Simulation summary

When bulk O4 Ti1 Zr1 (alloy, Pbcn) is measured, the band gap is 3.65 eV (diffuse reflectance at room temperature). We ran HSE03 on an O4 Ti1 Zr1(100) slab (Pmn21, no. 31) (slab thickness = 3.9 Å) and found that its calculated direct gap E_g,dir is 5.673 eV.

As measured, bulk ZnSe (zincblende, F-43m) has a band gap of 2.7 eV (298 K). We ran GLLB-SC on a 4H-ZnSe(10-10) slab (P63mc, no. 186) (slab thickness = 3.4 Å) and found that its calculated direct gap E_g,dir is 3.595 eV.

When a Cu3 In1 O2(0001) slab (R-3m, no. 166) (slab thickness = 6.5 Å) is calculated with DFT (PBEsol), the calculated direct gap E_g,dir is 1.113 eV.

When the (100) surface of Zn3SeTe2 (Imm2) (8.4 Å film) is calculated with DFT (PBEsol), the calculated direct gap E_g,dir is 1.846 eV.

When Be4 Cd1 S3 Se2 (R3m, no. 160) is calculated with DFT (r2SCAN), the calculated direct gap E_g,dir is 2.579 eV.

When an In3 Lu2 N5(010) slab (Immm, no. 71) (slab thickness = 9.5 Å) is calculated with optB88-vdW, the calculated direct gap E_g,dir is 0.313 eV.

Measurements on bulk CdS (hexagonal, P63mc) find a band gap of 2.53 eV. We ran HSE06@PBE on the (10-10) surface of wurtzite CdS (P63mc) (3.6 Å film) and found that its calculated direct gap E_g,dir is 2.867 eV.

When Se1 Sn2 Te1 (C2/m, no. 12) is calculated with DFT-LDA (remark: doubtful: the gap is so narrow that the bands may be crossed or inverted), the calculated direct gap E_g,dir is 0.290 eV.